{"compound": "WSSe", "space_group": "P3m1", "system": "sheet, 1 layer", "method": "DFT (PBEsol)", "calculated energy band gap [eV]": 1.78, "experimental value": "WSSe (P3m1): optical gap 1.89 eV (film, 1 layer, 4 K, reflectance contrast and photoluminescence)"}
{"compound": "MgSnI6", "system": "sheet", "method": "hybrid DFT (HSE06)", "calculated energy band gap [eV]": 1.81}